First-principles data

HSE06 predicts that CuHg$_2$ScSe$_4$ in Cm has a calculated band gap of 1.1 eV. HSEsol predicts that Pd$_5$PbP in P4/mmm has a calculated band gap of 0.0 eV. r²SCAN+SOC predicts that C$_7$H$_5$Br$_2$NO$_2$ in P-1 (-3% strain applied along the [001] axis) has a calculated band gap of 2.9 eV. HLE17 predicts that Cd$_3$BeS$_2$Te$_2$ in Pm (-1.5% (001) biaxial strain) has a calculated band gap of 1.2 eV. r²SCAN+rVV10 predicts that Hf$_5$S$_2$Se$_8$ in C2/m has a calculated band gap of 0.8 eV. In the lab, HfS0.4Se1.6 (alloy, CdI2-type layered hexagonal, P-3m1) shows a band gap of 1.35 eV (300 K, optical absorption). optPBE-vdW gives LaFe$_2$Ga in P6$_3$/mmc a calculated band gap of 0.0 eV. HSE06 predicts that PbCdSe$_2$ in I-42d has a calculated band gap of 1.9 eV. r²SCAN0 gives Li$_2$TlGaSe$_4$ in I-42m a calculated band gap of 2.4 eV. r2SCAN predicts that V5Mn4Cu in P4/mmm (at 6 GPa) has a calculated band gap of 0.0 eV. PBEsol+SOC predicts that MnFe$_2$PtNi$_2$ in C2/m has a calculated band gap of 0.0 eV. GW (G0W0@r²SCAN) gives CuBiW2O8 in P1 a calculated band gap of 2.1 eV. In experiments on it, the band gap is 1.8 eV (powder, UV-visible absorption). M08-SO gives Na$_3$BrI$_2$ in Cm a calculated band gap of 5.9 eV.